First-principles data

## InAl4PAs4 in Cm
DFT (r2SCAN) results
average volume per atom: 23.4 Å^3/atom

## Sc3Ni4P4 in C2/m, neutral phosphorus vacancy defect (Vac_P) (9-fold site), 33-atom simulation cell
DFT-PBEsol results
mean density of states in a window of roughly ±0.4 eV centred on EF: 0.448 states/eV per atom

## Ba2SrAl2SnO9 in P-3m1
MACE-MPA-0 (machine-learned potential) results
Debye temperature from elastic constants: 496.6 K

## SrLaNiO4 in I4mm
r2SCAN+rVV10 results
mean density of states in a window of roughly ±0.4 eV centred on EF: 0.119 states/eV per atom
spin polarization near the Fermi level: 93.02 %
highest spin moment of any atom: 1.012 Bohr magnetons

## TaWMo2C4(11-20) surface in P3m1, t_film = 7.3 Å
vdW-DF-cx results
work function Φ: 4.51 eV

## HgZn3S4 in Pm, As substituting for S (site 3 of 4), 1 in 16
DFT-PBEsol results
energy of substitution: 2.50 eV

## TaNiSi in R-3m, aluminum substituting for silicon (Al_Si), 1/8 substitution
hybrid DFT (HSE06) results
mean density of states in a window of roughly ±0.4 eV centred on EF: 0.385 states/eV per atom

## GaAl2P3(10-10) surface in P31m, t_film = 17.3 Å
DFT-PBEsol results
surface energy σ: 0.84 J/m²

## GeO2(100) surface in Pnma, t_film = 7.2 Å
GW (G₀W₀@r2SCAN) results
calculated E_gap: 5.43 eV
lab value: bulk GeO2 (rutile, P42/mnm): band gap 4.68 eV (10 K, optical absorption)

## RuPt5Pd4(110) surface in P4/mmm, t_film = 7.7 Å
HSE12s results
calculated E_gap: 0.00 eV

## RbCdCO3F in P-6c2, cesium substituting for rubidium (Cs_Rb), 1/6 substitution
PET-MAD-S 1.6 (machine-learned potential) results
energy of substitution: 0.16 eV

## Zr3AlN in Cmcm, scandium substituting for zirconium (Sc_Zr) (15-fold site), 1/18 substitution
vdW-DF-cx results
mean density of states in a window of roughly ±0.4 eV centred on EF: 0.634 states/eV per atom

## Pd4Cu5 in I4/mmm
EAM (force field) results
remark: without LO-TO splitting
highest optical phonon frequency at Γ: 210 cm-1

## HgSnS(11-20) surface in P3m1, t_film = 7.9 Å
HSE12 results
VBM depth below vacuum: 5.13 eV

## Li3TaO4 in P2/c, magnesium substituting for lithium (Mg_Li) (site 3 of 3), 1/12 substitution
SCAN+rVV10 results
net spin magnetization integrated over the cell: 1 Bohr magnetons
highest spin moment of any atom: 0.214 Bohr magnetons

## PbSnSe2, neutral lead-on-selenium antisite defect (Pb_Se) (next to 3 Pb) in a sheet, 36-atom simulation cell
rVV10 results
calculated HOMO-LUMO gap: 0.000 eV